DFT results

Task: estimate the DFT-PBEsol result for LaAg2Sn (space group P63/mmc).
Answer: volume 23.2 Å³ per atom

Task: estimate the DFT-PBEsol result for CuGa3AsPTe2 (space group I212121).
Answer: volume 24.0 Å³ per atom

Q: What does DFT-PBEsol give for BaNiCu<sub>2</sub> (space group R3m, No. 160)?
A: The volume is 19.9 Å³ per atom.

Task: estimate the DFT-PBEsol result for Sr2HfS4 (space group Pbam).
Answer: volume 24.1 Å³ per atom

Q: What does DFT-PBEsol give for Al (space group I4/mmm, No. 139)?
A: The volume is 16.2 Å³ per atom.
Measurements on Al (Fm-3m) find a volume of 16.60 Å³/atom (diffraction).

Q: What does DFT-r2SCAN give for ordered Si<sub>0.5</sub>Ge<sub>0.5</sub>C (space group Cm, No. 8)?
A: The volume is 11.1 Å³ per atom.

Q: What does DFT-PBEsol give for ordered TiIn<sub>0.5</sub>Al<sub>0.5</sub> (space group P4/mmm, No. 123)?
A: The volume is 17.1 Å³ per atom.

Task: estimate the r2SCAN+rVV10 result for ZrNiSi (space group P4/nmm, No. 129).
Answer: volume 15.0 Å³ per atom

Q: What does PET-OMat-S+D3(BJ) (machine-learned potential) give for GaGeSe (space group R-3m, No. 166)?
A: The volume is 24.3 Å³ per atom.

Q: What does DFT-PBEsol give for Ti4Mn3Pd (space group P4/mmm)?
A: The volume is 13.3 Å³ per atom.

Q: What does r2SCAN+rVV10 give for PtTa<sub>2</sub>Te<sub>3</sub>Se<sub>3</sub> (space group Cm, No. 8)?
A: The volume is 24.9 Å³ per atom.

Task: estimate the DFT-r2SCAN result for La2Pt2GaGe5 (space group Amm2).
Answer: volume 20.2 Å³ per atom

Q: What does DFT-HSE06 give for HfO2 (space group Pbcn)?
A: The volume is 12.1 Å³ per atom.
Measurements on HfO2 (P21/c) find a volume of 11.53 Å³/atom (diffraction).

Q: What does DFT-PBEsol give for YCo5 (space group P6/mmm)?
A: The volume is 13.1 Å³ per atom.
In experiments on it, the volume is 14.06 Å³/atom (diffraction).

Task: estimate the DFT-PBEsol result for ordered Sn<sub>0.5</sub>Ge<sub>0.5</sub>O<sub>2</sub> (space group Pmmm, No. 47).
Answer: volume 10.9 Å³ per atom

Q: What does DFT-r2SCAN give for In<sub>2</sub>Al<sub>3</sub>GaN<sub>6</sub> (space group Pm, No. 6)?
A: The volume is 12.1 Å³ per atom.

Task: estimate the DFT-r2SCAN result for YScGa (space group Pnma, No. 62).
Answer: volume 23.7 Å³ per atom

Q: What does DFT-r2SCAN give for NbRu5Si4 (space group P4/mmm)?
A: The volume is 13.0 Å³ per atom.

Q: What does DFT-PBEsol give for Ti<sub>3</sub>MnPd<sub>4</sub> (space group P4/mmm, No. 123)?
A: The volume is 14.4 Å³ per atom.

Q: What does r2SCAN+D3(BJ) give for Sb<sub>2</sub>STe<sub>2</sub> (space group R-3m, No. 166)?
A: The volume is 29.8 Å³ per atom.

Q: What does DFT-HSE06 give for SrHOBr (space group P6<sub>3</sub>mc, No. 186)?
A: The volume is 20.4 Å³ per atom.

Q: What does rVV10 give for Ge2SbTe3 (space group P21/m)?
A: The volume is 31.8 Å³ per atom.

Q: What does optB88-vdW give for CaRh<sub>3</sub>Ge<sub>2</sub> (space group P6/mmm, No. 191)?
A: The volume is 17.7 Å³ per atom.

Task: estimate the SevenNet-0 (machine-learned potential) result for Fe<sub>5</sub>Pt<sub>5</sub>Pd<sub>2</sub> (space group C2/m, No. 12).
Answer: volume 13.9 Å³ per atom